First-principles data

Compound  Space group  System  measured  Method  Remark  Result
NaScZn4N4  P2/m  -  -  hybrid DFT (HSE06)  -  calculated direct gap Eg,dir 2.088 eV
BAlAsSb  P3m1  -  -  DFT (LDA)  -  DOS near EF (about ±0.2 eV) 0.203 states/eV per atom; average electron speed at the Fermi level 5.235 10⁵ m/s
hexagonal SiC  P6₃/mmc, hexagonal  -  SiC (4H, P63mc): density 3.16 g/cm³  DFT (PBE)  -  mass density 3.901 g/cc; nearest-neighbor distance averaged over all atoms 2.044 angstrom; lattice parameter along the a axis 2.877 angstrom; unit-cell edge length c 4.762 angstrom; shortest interatomic distance involving Si 2.044 angstrom
monoclinic Pt₃TiSi₄  Pm, monoclinic  -  -  WC  -  DOS near EF (about ±0.2 eV) 0.571 states/eV per atom
VSbO2F2  C2/c  -  -  PBE+U  -  lattice parameter along the a axis 12.07 angstrom; cell length b 5.113 angstrom; unit-cell edge length c 5.620 angstrom; cell angle beta (conventional cell) 103.7 °
tetragonal W₂CaBaO₈  I4̄, tetragonal  at p = 10 GPa  -  SCAN  -  me* 2.14 mₑ
Er  Fm-3m  -  Er (P63/mmc): saturation moment per atom 9.1 μB (0 K)  DFT (PBEsol)  not the ground state  magnetic moment 2.21 μB/atom
tetragonal TiZrBa₂O₆  P4/mmm, tetragonal  -  -  DFT (PBEsol)  -  average volume per atom 13.5 Å^3/atom
Cd₂AsBr  -  nanosheet  -  PET-OMat-S (machine-learned potential)  without LO-TO splitting  highest-frequency Γ mode without LO–TO splitting 203 1/cm
tetragonal GaInAsSb  I4̄m2, tetragonal  -  -  optB88-vdW  doubtful: it includes the strain energy of another functional's geometry  formation enthalpy -0.14 eV atom⁻¹
tetragonal AlGaIn₂Sb₄  P4̄m2, tetragonal  +2% uniaxial deformation along [001]  -  MACE-MPA-0 (machine-learned potential)  -  average volume per atom 33.0 Å^3/atom
tetragonal BiPt₂  P4/nmm, tetragonal  under biaxial strain of -1% in the (100) plane  -  DFT (PBE)  -  calculated band-gap energy 0.00 eV
trigonal Mo₄Ta₂CN₅  P3m1, trigonal  under biaxial strain of -2% in the (0001) plane  -  DFT (PBE)  -  average volume per atom 10.2 Å^3/atom
rhombohedral NbGa₃Li₃O₈  R3̄m, rhombohedral  -  -  PW91  -  calculated band-gap energy 0.00 eV
t-Te  -  at p = 1 GPa  Te (hexagonal (trigonal) tellurium, P3121) at ambient pressure: highest zone-centre phonon 141.1 cm⁻¹ (Raman)  PBE+D3(BJ)  without LO-TO splitting  highest-frequency Γ mode without LO–TO splitting 128 1/cm
Ti8CN7  Cmmm  +1% biaxial strain in the (001) plane  -  DFT (r2SCAN)  -  calculated band-gap energy 0.00 eV